Computed values

| crystal | space group | case | observed | functional | remark | result |
|---|---|---|---|---|---|---|
| TaBiSr2O6 | Fm-3m | - | - | SCAN | - | calculated lowest direct band-gap energy E_dir 2.591 eV |
| CdVO3 | Cmcm | - | - | HISS | - | electron band mass 0.85 m_0 |
| Ru3Nb2HfN6 | P312 | - | - | PBEsol | - | elastic constant C33 673.1 GPa; elastic constant C44 164.3 GPa; polycrystalline Poisson's ratio ν (Hill average) 0.295; longitudinal wave velocity of the polycrystalline aggregate 7.179 km s⁻¹; polycrystalline transverse sound velocity 3.872 km s⁻¹; elastic-constant Debye temperature T_D 593.3 K |
| Nb3Rh | P4/mmm | - | - | r2SCAN | - | formation energy from the elements -0.26 eV per atom |
| NaSrBa2 | Pmmm | - | - | PET-MAD-S 1.6 (machine-learned potential) | doubtful: it relaxed to a cell whose proportions differ from the given one's by over 8% | G_VRH 5.55 GPa; VRH Young's modulus 13.65 GPa; polycrystalline Poisson's ratio ν (Hill average) 0.229; longitudinal wave velocity of the polycrystalline aggregate 2.328 km s⁻¹; polycrystalline transverse sound velocity 1.380 km s⁻¹; elastic-constant Debye temperature T_D 119.8 K |
| ZrTiSb | I4mm | - | - | HSE06 | - | mean density of states in a window of roughly ±0.2 eV centred on E_F 0.781 states/eV per atom; average band velocity magnitude at E_F 2.653 10⁵ m/s |
| MgNaKSiS4 | I222 | - | - | r2SCAN+D3(BJ)-ATM | doubtful | electron band mass 0.57 m_0 |
| La2Br4ICl | Amm2 | at 2 GPa | - | PBEsol | - | ε_s 9.8 |
| InCuTe2 | I-42d | - | band gap = 0.95 eV | PBE0-1/3 | - | calculated lowest direct band-gap energy E_dir 2.065 eV |
| LuGe2TaO8 | I-4 | - | - | PBEsol | - | elastic constant C33 303.5 GPa; elastic constant C44 67.38 GPa; polycrystalline Poisson's ratio ν (Hill average) 0.326; longitudinal wave velocity of the polycrystalline aggregate 6.296 km s⁻¹; polycrystalline transverse sound velocity 3.201 km s⁻¹; elastic-constant Debye temperature T_D 490.2 K |
| InAlPd4Sc6 | I4/mmm | - | - | r2SCAN | - | volume 19.0 Å3/atom |
| WNiO4 | P2/c | +3% (100) biaxial strain | - | PBEsol | not the ground state | lowest ω_opt(Γ) (< 0 if imaginary) 89.15 1/cm |
| kesterite-type ZnCu2GeS4 | - | - | band gap = 2.07 eV (300 K, optical transmission) | DD-r2SCANH | - | calculated bandgap 1.87 eV |
| Zn2MgK2Se4 | C2/m | - | - | PBEsol | - | ε_s 14.5 |
| Sn2CaSrO6 | Pmc2_1 | at the lattice parameters of SrCaPb2O6 | - | r2SCAN | - | lowest ω_opt(Γ) (< 0 if imaginary) 89.68 1/cm; direction-averaged optical dielectric constant 4.318; direction-averaged n(0) 2.078 |
| Mn8BC3 | P422 | - | - | PET-OMat-S (machine-learned potential) | - | bulk modulus B 256 GPa |
| Ga2InBPN3 | Cm | - | - | PBEsol | without LO-TO splitting | highest-frequency Γ mode without LO–TO splitting 991 1/cm |
| Al3Rh2IrRu3Ti3 | Imm2 | - | - | PBEsol | - | volume 13.7 Å3/atom |
| MgCaBa | Imma | - | - | r2SCAN | - | electron-phonon coupling constant λ 0.407; electron mean free path (EMFP) at 300 K 3.761 nm |
| Zn2Cu4SiGeS8 | Pm | at the lattice parameters of Cu4Cd2SiGeS8 | - | HISS | - | calculated bandgap 2.52 eV |
| PNO | Cc | +1.5% biaxial strain in the (001) plane | - | HSE06 | - | calculated lowest direct band-gap energy E_dir 7.186 eV |
| Zn2K3F7 | I4/mmm | - | - | r2SCAN | - | ε_s 7.5 |
| YAgMgCa | F-43m | uniaxial strain ε = +1.2% along [110] | - | PBEsol | - | volume 25.4 Å3/atom |
| CdCaOTe | P6_3mc | - | - | r2SCAN | without LO-TO splitting | highest-frequency Γ mode without LO–TO splitting 524 1/cm |
| Zn4CdTe5 | P3m1 | - | - | r2SCAN | - | lowest ω_opt(Γ) (< 0 if imaginary) 15.58 1/cm; direction-averaged optical dielectric constant 7.636; direction-averaged n(0) 2.763 |
| Ca2SrSSe2 | Immm | - | - | HSE06 | - | calculated lowest direct band-gap energy E_dir 3.661 eV; hole effective mass (harmonic mean over directions) 0.473 m_0; G_VRH 34.15 GPa; VRH Young's modulus 83.68 GPa; polycrystalline Poisson's ratio ν (Hill average) 0.225; longitudinal wave velocity of the polycrystalline aggregate 5.090 km s⁻¹ |
| LuScIn2N4 | P2/m | - | - | DSH | - | calculated lowest direct band-gap energy E_dir 3.200 eV |
| CoKO2 | P4/nmm | - | volume = 14.36 Å³/atom (diffraction) | r2SCAN+rVV10 | not the ground state | volume 14.1 Å3/atom |
| GaAl4P4Bi | R3m | - | - | PBEsol | - | formation energy from the elements -0.33 eV per atom |
| InSn2 | I4/mmm | - | - | AM05 | doubtful: it relaxed to a cell whose proportions differ from the given one's by over 8% | mean density of states in a window of roughly ±0.2 eV centred on E_F 0.478 states/eV per atom; average band velocity magnitude at E_F 12.01 10⁵ m/s |
| 3C-AlN | - | - | AlN (P63mc): volume = 10.43 Å³/atom (diffraction) | HSE06 | - | volume 10.4 Å3/atom |
| Al3NiCoRu | P4mm | -2% (001) biaxial strain | - | r2SCAN | - | lattice strain Δd/d_0 of the (001) planes 1.583 % |